First-principles data

Crystal & Symmetry & Theory & Volume [A^3/atom] & measured \\
\hline
HfN$_{3}$Zr$_{2}$ & C2/c & SevenNet-l3i5 (machine-learned potential) & 12.1 & - \\
Ba$_{2}$CeS$_{6}$W & P4/mmm & DFT-PBEsol & 24.9 & - \\
GeO$_{4}$Si & C2 & DFT-PBE & 16.1 & - \\
rock-salt BaSe & Fm-3m & DFT-r2SCAN & 37.1 & volume = 35.94 Å³/atom (diffraction) \\